Calculated properties

formula & symmetry & case & functional & net magnetic moment [μB/atom] & expt. \\
\hline
cubic Fe1 Ni1 & Pm-3m & on the lattice of FePd & PBE & 1.87 & unstrained Fe0.5Ni0.5 (alloy, Fm-3m): saturation moment per atom = 1.69 μB (experimental value quoted from Swartzendruber et al.) \\